We ran rev-vdW-DF2 on beta-InSe (space group P63/mmc) (+2.4% shear strain between [1-100] and [11-20]) and found that its theoretical lowest direct bandgap is 0.224 eV. When InSe (P63/mmc) is measured, the band gap is 1.34 eV (as the energy of the lowest free exciton, at 17 K, by optical absorption, on a single crystal).

We ran r2SCAN on Mg3SSe2 (space group Immm) and found that its theoretical lowest direct bandgap is 2.664 eV.

We ran MN15 on rhombohedral KScC2O6 (space group R-3) and found that its theoretical lowest direct bandgap is 7.999 eV and its median energy of optical transitions is 15.85 eV.

When monoclinic PbRuO3 (space group P21/m) (at 8 GPa) is calculated with HSE06+D3, the theoretical lowest direct bandgap is 1.002 eV and the harmonic average of the effective mass of holes over crystal directions is 0.528 m0.